Simulation summary

Al₂C₂Sr (P6₃/mmc, no. 194) by DFT-r2SCAN -> volume 14.1 A^3/atom
O₂RbSb (C2/c, no. 15) by DFT-r2SCAN -> formation energy per atom -1.63 eV per atom
O₉V₅ (P-1, no. 2) by DFT-r2SCAN -> bulk modulus B0 110 GPa
Ca₅O₁₅Ta₄ (P-3m1, no. 164) by DFT-r2SCAN -> volume 12.7 A^3/atom
As₃C₁₂Ge₃Ta₄V₁₂ (Pmm2, no. 25) by DFT-r2SCAN (remark: the magnetic order is undecided) -> net spin moment 0.00 Bohr magnetons per atom
Al₅C₄N₅Si₄ (P3m1, no. 156) by DFT-HSE06 -> theoretical Eg (direct) 2.24 eV
Ba₃RhSb₂Sr₃ (P-62m, no. 189) by DFT-r2SCAN -> elastic shear modulus 17 GPa, E-modulus 44 GPa
TaRu8Rh19 (P3m1) by DFT-r2SCAN -> bulk modulus B0 295 GPa
AuBr₂₈C₁₅Hf₃₀SnTe (Cm, no. 8) by DFT-r2SCAN -> volume 24.1 A^3/atom
Ca₄Cu₃Ga (Pm, no. 6) by DFT-r2SCAN -> volume 27.5 A^3/atom
Fe3Ga2 (C2/m) by DFT-r2SCAN -> formation energy per atom -0.07 eV per atom
PtRb₂S (Cmcm, no. 63) by DFT-HSE06 -> theoretical band gap 1.80 eV
C₃₇Si₃₅ (P-4m2, no. 115) by DFT-r2SCAN -> bulk modulus B0 230 GPa
Bi₂HfNaTa₄Ti₂(001) slab (P4/mmm, no. 123) by DFT-r2SCAN -> specific surface energy 0.38 J/m^2
GeHfO₃₂W₇Y₇ (P1, no. 1) by r2SCAN+U -> formation energy per atom -2.88 eV per atom
Al3BC (Pnma) by DFT-HSE06 -> theoretical band gap 1.01 eV
Au₃Zn (R2), (401)-oriented surface by DFT-r2SCAN -> specific surface energy 0.97 J/m^2
Heusler AlCo₂Zr by DFT-r2SCAN -> net spin moment 0.00 Bohr magnetons per atom; vs observed: saturation moment per atom = 0.1975 μB
BaCu₂O₄ (P4/mbm, no. 127) by r2SCAN+U -> net spin moment 0.00 Bohr magnetons per atom
B₁₆OsV₁₅ (Pm, no. 6) by DFT-r2SCAN -> bulk modulus B0 293 GPa
Cu₂IrRh(104) slab (P4/nmm, no. 129) by DFT-r2SCAN -> E_vac − EF 5.08 eV
Ag₂N₅Ta₆ (P-3m1, no. 164) by DFT (LDA) -> bulk modulus B0 273 GPa
Zr2Fe3Co (R-3m), (11-20) surface by DFT-r2SCAN -> specific surface energy 2.41 J/m^2
B₂Ca₂ClN₄Y (P-3m1, no. 164) by DFT-r2SCAN -> high-frequency dielectric constant ε∞ (r2SCAN) 3.69